Calculated properties

At the r2SCAN+D3(BJ) level, Sr on the Ba site in KBa4Sb3O (No. 69) (1/16 substitution) (remark: doubtful: it includes the strain energy of another functional's geometry) shows a substitution energy of 0.11 eV.

When TiO2 (phase not stated) is measured, the electron affinity is 3.9 eV. According to DFT-HSE06, the (010) facet of titanium(IV) oxide (No. 62) (7.5 Å thick film) has an electron affinity of 4.01 eV.

According to WC, the (001) facet of cadmium monoantimonide (No. 61) (8.5 Å thick film) has an ionization potential of 4.44 eV.

According to PBE+D3, the neutral N vacancy (site 5 of 8) in ordered Si0.5Ge2.5N4 (No. 6) (28 atoms/cell) (remark: doubtful) has a net spin moment of the cell of 0.371 μB and a largest spin moment on one atom of 0.098 μB.

According to DFT (LDA), a sheet of PbO (Pmn21) (3 layers) has an ionization potential of 4.89 eV.

According to DFT (LDA), ilmenite-type ZnSnO3 (R-3) (remark: doubtful: it includes the strain energy of another functional's geometry) has a formation energy of -1.81 eV/atom.

At the r2SCAN+rVV10 level, ordered W0.5Mo0.5Te2 (No. 51) (remark: doubtful: it includes the strain energy of another functional's geometry) shows a formation energy of -0.19 eV/atom.

In the lab, Ag (P63/mmc) shows a volume of 18.04 Å³/atom (diffraction). According to DFT-PBEsol, dhcp metallic silver has a volume of 16.7 Å³/atom.